## Nb4CN3 (P3m1, #156), -1.5% equibiaxial strain in (0001)
PBE results
electronic density of states near the Fermi level (within about 0.2 eV): 0.357 states/eV per atom
strain energy Es: 5.503 meV atom⁻¹
average in-plane normal stress (+ tensile, − compressive): -4.514 GPa

## vanadium platinum silicide (VPt6Si6) (P6/mmm, #191), P = 10 GPa
PBEsol results
lattice parameter along the a axis: 5.352 Å
cell parameter along the c axis: 7.570 Å
density ρ: 12.29 g/cm³
average nearest-neighbor distance: 2.451 Å
average distance from the V site to its 2 nearest neighbors: 2.563 Å

## lead niobium tin oxide (Pb3Nb2SnO9) (P4mm, #99)
PBE results
electronic density of states near the Fermi level (within about 0.4 eV): 0.216 states/eV per atom

## indium aluminum nitride (In2AlN3) (P-3m1, #164), P = 8 GPa
PBEsol results
effective mass of electrons: 0.14 m0

## LuGaSn intermetallic (Imma, #74)
PBE results
density ρ: 8.659 g/cm³
average nearest-neighbor distance: 2.904 Å
lattice parameter along the a axis: 5.317 Å
unit cell dimension b: 6.553 Å
cell parameter along the c axis: 8.001 Å
average distance from the Ga site to its 8 nearest neighbors: 2.905 Å

## TiMoCo6 intermetallic (P-6m2, #187), +2.4% equibiaxial strain in (0001)
MACE-MPA-0 (machine-learned potential) results
strain energy Es: 16.20 meV atom⁻¹
average in-plane normal stress (+ tensile, − compressive): 8.956 GPa

## SnGe3Se2Te2 (Pm)
r²SCAN+rVV10 results
remark: doubtful: it includes the strain energy of another functional's geometry
formation energy: -0.16 eV/atom

## Cd4Hg2SeS5 (P3m1, #156), +1.5% equibiaxial strain in (11-20)
HSEsol results
computed VBM–CBM gap: 0.96 eV

## Ga4Al3Sb7 (R3m)
r²SCAN+D3(BJ)-ATM results
computed Eg^dir: 0.737 eV

## titanium zirconium oxide (TiZrO4) (Cmmm, #65)
PBEsol results
remark: without LO-TO splitting
highest phonon wavenumber at q = 0 (without LO–TO splitting): 788 cm-1
measured: TiZrO4 (zirconium titanate, Zr/Ti disordered, Pbcn): highest zone-centre phonon = 790 cm⁻¹ (powder, Raman spectroscopy)

## hafnium zirconium titanium oxide (HfZr2TiO8) (I-42m, #121), +1.6% [001] uniaxial strain, lateral dimensions fixed
PBE results
harmonic mean of the directional hole effective masses: 1.737 m0
strain energy Es: 2.240 meV atom⁻¹
uniaxial stress (+ tensile, − compressive): 4.119 GPa

## potassium carbide (KC) (I41/acd, #142)
TPSS results
computed Eg^dir: 3.745 eV

## Mn3Ga intermetallic (Pm-3n, #223)
WC results
remark: not the ground state; doubtful: it includes the strain energy of another functional's geometry
formation energy: -0.02 eV/atom

## WO2, sheet
LAK results
VBM depth below vacuum: 6.62 eV

## Co2NBr (P-4m2, #115)
PBEsol results
min. optical phonon freq. at Γ (imag. as negative): 85.75 cm-1

## monoclinic hafnium dioxide
PBEsol results
remark: doubtful
harmonic mean of the directional hole effective masses: 2.539 m0

## titanium tin sulfide (TiSnS4) (P3m1, #156)
PBE+D3(BJ) results
min. optical phonon freq. at Γ (imag. as negative): 26.97 cm-1

## KYS2 (R-3m), +1.5% uniaxial strain along [11-20]
PBEsol results
remark: doubtful
effective mass of electrons: 0.55 m0

## Cd2Zn6S7Se (P3m1, #156)
PET-OMAD-S (machine-learned potential) results
Hill shear modulus: 26.90 GPa
Hill Young's modulus EH: 71.41 GPa
elastic constant C11: 105.3 GPa
elastic constant C12: 52.54 GPa
elastic constant C13: 43.68 GPa
elastic constant C33: 130.8 GPa

## gallium scandium indium nitride (Ga3Sc2InN6) (P3m1, #156)
PBE results
density ρ: 6.322 g/cm³
average nearest-neighbor distance: 2.201 Å
lattice parameter along the a axis: 3.142 Å
cell parameter along the c axis: 15.29 Å
average distance from the Ga site to its 6 nearest neighbors: 2.181 Å

## rock-salt titanium(IV) carbide
rev-vdW-DF2 results
remark: without LO-TO splitting
highest phonon wavenumber at q = 0 (without LO–TO splitting): 521 cm-1

## strontium niobium zirconium oxide (Sr2NbZrO6) (P4/mmm, #123)
SevenNet-0 (machine-learned potential) results
B0: 157 GPa

## TiTaAl2 intermetallic (Amm2, #38)
PET-MAD-S 1.6 (machine-learned potential) results
atomic volume: 16.3 Å³ per atom

## barium monogermanide (Cmcm, #63), +2% [100] uniaxial strain
PBE results
atomic volume: 34.1 Å³ per atom
measured: unstrained BaGe (Cmcm): volume = 32.45 Å³/atom (diffraction)

## hafnium titanium niobium silicide (HfTiNb2Si4) (Pm, #6)
rev-vdW-DF2 results
computed VBM–CBM gap: 0.00 eV

## tungsten niobium oxide (WNbO4) (Cmmm, #65), +3% equibiaxial strain in (001)
PBEsol results
electronic density of states near the Fermi level (within about 0.2 eV): 0.482 states/eV per atom
strain energy Es: 34.34 meV atom⁻¹
average in-plane normal stress (+ tensile, − compressive): 15.71 GPa

## Y3ScCu4 intermetallic (Im-3m, #229), -3% equibiaxial strain in (001)
PBE results
computed VBM–CBM gap: 0.00 eV

## Li2PtGa intermetallic (F-43m, #216), -3% equibiaxial strain in (110)
PBEsol results
electronic density of states near the Fermi level (within about 0.2 eV): 0.326 states/eV per atom
Fermi-surface average of vF: 8.848 10⁵ m/s
strain energy Es: 15.62 meV atom⁻¹
average in-plane normal stress (+ tensile, − compressive): -6.520 GPa

## CaH12O6Br2 (P321)
LAK results
remark: doubtful: it includes the strain energy of another functional's geometry
formation energy: -1.30 eV/atom
measured: formation enthalpy = -597.2 kcal/mol (298 K)

## rock-salt caesium bromide (Fm-3m, #225)
GW (G₀W₀@PBE) results
computed VBM–CBM gap: 6.66 eV
measured: CsBr (Pm-3m): band gap = 7.3 eV

## hafnium gold copper silicide (Hf2AuCuSi4) (P-4m2, #115), +0.8% equibiaxial strain in (110)
PBEsol results
out-of-plane strain normal to (110): -0.431 %

## Mg2CuGeO4 (Cm, #8)
r2SCAN results
electronic density of states near the Fermi level (within about 0.2 eV): 0.324 states/eV per atom